{"compound": "monoclinic Ba4BiTeO", "space_group": "P2_1/m", "system": "neutral Bi monovacancy, 28-atom cell, from the pure elements", "method": "r2SCAN+rVV10+SOC", "formation enthalpy [eV]": 3.83}
{"compound": "monoclinic Hf5S6Se2Te2", "space_group": "Cm", "system": "neutral S monovacancy (site 3 of 6), 30-atom cell, from the pure elements", "method": "HSE06+D3(BJ)", "remark": "doubtful: it includes the strain energy of another functional's geometry", "formation enthalpy [eV]": 4.85}
{"compound": "AgZnGaTe3", "space_group": "Cm", "system": "(010) surface, 4.3 Å film", "method": "MACE-MPA-0+D3(BJ) (machine-learned potential)", "surface energy σ [J m⁻²]": 0.37}
{"compound": "monoclinic InGa5P6", "space_group": "P2", "system": "neutral P monovacancy (next to 3 Ga and 1 In), 24-atom cell, from the pure elements", "method": "r2SCAN", "formation enthalpy [eV]": 3.17}
{"compound": "cubic Ti3InN", "space_group": "Pm-3m", "system": "Y replacing In, 1 in 8", "method": "PBEsol", "theoretical E_LUMO − E_HOMO [eV]": 0.000}
{"compound": "NbPt2", "system": "(110)-oriented film, about 10 Å thick, with Ti for the outermost Nb", "method": "PBEsol", "density of states within about 0.2 eV of the Fermi energy [states/eV per atom]": 0.563}
{"compound": "SrTa2O6", "system": "(010)-oriented film, about 8 Å thick (on the ordered crystal's own axes), with Sb for the outermost Ta", "method": "LDA", "EA [eV]": 4.52}
{"compound": "tetragonal Pt4AgCu5", "space_group": "P4/mmm", "method": "PBEsol", "min. optical phonon freq. at Γ (imag. as negative) [cm^-1]": 42.83}
{"compound": "cubic MgGa12", "space_group": "Im-3", "system": "neutral Ga self-interstitial, 26-atom cell, Mg-rich", "method": "OFR2", "remark": "doubtful: it includes the strain energy of another functional's geometry", "formation enthalpy [eV]": 0.46}
{"compound": "3R beta-CuCNS", "space_group": "R3m", "system": "Ge substituting for C, 1 in 13", "method": "r2SCAN+rVV10", "theoretical widest gap in the density of states around EF [eV]": 1.529, "theoretical E_LUMO − E_HOMO [eV]": 0.509, "observed": "undoped CuCNS (beta, hexagonal (rhombohedral), R3m): band gap = 3.6 eV (powder, UV-visible absorption)"}
{"compound": "Sr2CoReO6", "space_group": "P21/c", "system": "(010) surface, 8.3 Å film", "method": "PBEsol", "remark": "not the ground state; doubtful", "largest single-site spin moment (m_max) [μ_B]": 2.126}
{"compound": "tetragonal Pt8Sn", "space_group": "I4/mmm", "method": "PET-MAD-S 1.6 (machine-learned potential)", "mean atomic volume [Å^3/atom]": 15.8}
{"compound": "HfS2", "space_group": "R-3m", "method": "HSE06+D3", "unit-cell edge length a [angstrom]": 3.618, "lattice parameter c [angstrom]": 18.42, "density ρ [g/cm^3]": 5.790, "mean nearest-neighbour (NN) spacing [angstrom]": 2.532, "average interlayer distance d [angstrom]": 6.139, "observed": "HfS2 (hexagonal, P-3m1): density = 6.03 g/cm³ (theoretical density)"}
{"compound": "hexagonal KBaSb (11-20) surface", "space_group": "P6_3/mmc", "system": "8.9 Å film", "method": "WC", "EA [eV]": 2.58}
{"compound": "cubic NaMoTl2F6", "space_group": "Fm-3m", "system": "Ge replacing Tl, 1 in 8", "method": "optB88-vdW", "remark": "doubtful: the moment doesn't fit the electron count, so bands are partly filled on this k-mesh", "cell spin magnetic moment [μ_B]": 11.89, "largest single-site spin moment (m_max) [μ_B]": 2.364}
{"compound": "Sr3PSb", "space_group": "Pmmn", "method": "PET-MAD-S 1.6+D3(BJ) (machine-learned potential)", "bulk modulus B [GPa]": 38}
{"compound": "monoclinic CaZnP (001) surface", "space_group": "C2/m", "system": "12.5 Å film", "method": "HSEsol", "theoretical E_gap [eV]": 1.22}
{"compound": "monoclinic Be2Zn2Te3S", "space_group": "Cm", "method": "evGW0@r2SCAN", "theoretical E_gap [eV]": 2.23}
{"compound": "monoclinic AlB2P2As (100) surface", "space_group": "C2", "system": "10.3 Å film", "method": "LDA", "remark": "doubtful: it includes the strain energy of another functional's geometry", "surface energy σ [J m⁻²]": 1.45}
{"compound": "tetragonal CaRhSb2 (100) surface", "space_group": "P4/nmm", "system": "6.5 Å film", "method": "PET-OMAD-S (machine-learned potential)", "surface energy σ [J m⁻²]": 0.86}
{"compound": "hexagonal Sc3P2Bi", "space_group": "P6_3/mmc", "system": "neutral antisite Sc on the Bi sublattice, 36-atom cell", "method": "r2SCAN+SOC", "density of states within about 0.4 eV of the Fermi energy [states/eV per atom]": 0.442}
{"compound": "Sc2IrPtIn4", "space_group": "Amm2", "system": "neutral In vacancy (12-fold site), 24-atom cell, from the pure elements", "method": "PBEsol", "formation enthalpy [eV]": 1.90}
{"compound": "trigonal Sc3HfAl8", "space_group": "P3m1", "system": "neutral Sc monovacancy (next to 12 Al, 1 Hf and 3 Sc), 36-atom cell", "method": "PBEsol", "density of states within about 0.4 eV of the Fermi energy [states/eV per atom]": 0.547}
{"compound": "monoclinic WSTe", "space_group": "Pm", "system": "freestanding sheet, 1 layer", "method": "HSE06+D3", "theoretical E_gap [eV]": 1.78}